Calculated properties

LaSb₂ in Cmcm, #63 by r2SCAN => E_form -1.00 eV/atom [expt.: LaSb2 (Cmce): formation enthalpy -276 kJ/mol (300 K, direct-reaction isoperibol calorimetry)]
Ta₂CN in P6₃/mmc, #194 by r2SCAN => E_form -0.91 eV/atom
C15 LaRu2 in Fd-3m by r2SCAN => E_form -0.10 eV/atom
SrMgHF₃ in Cmc2₁, #36 by HSE06 => E_form -2.99 eV/atom
GeMoO4 in I41/a by r2SCAN => E_form -1.67 eV/atom
MgPo₂ in P4₂/mnm, #136 by rev-vdW-DF2 => E_form -0.05 eV/atom
LuMnSb in R3m by r2SCAN => E_form -0.29 eV/atom
SrPt₂Cd₂ in P4/mmm, #123 by r2SCAN => E_form -0.65 eV/atom
SnS2 in C2/m by HSE06+D3 => E_form -0.39 eV/atom [expt.: SnS2 (P-3m1): formation enthalpy -153.6 kJ/mol (298 K)]
BaMgIn₃ in I4̄m2, #119 by PBEsol => E_form -0.40 eV/atom
Ti2InN in R-3m by r2SCAN => E_form -1.17 eV/atom
NaAl₂Si₂ in P3̄m1, #164 by r2SCAN => E_form 0.02 eV/atom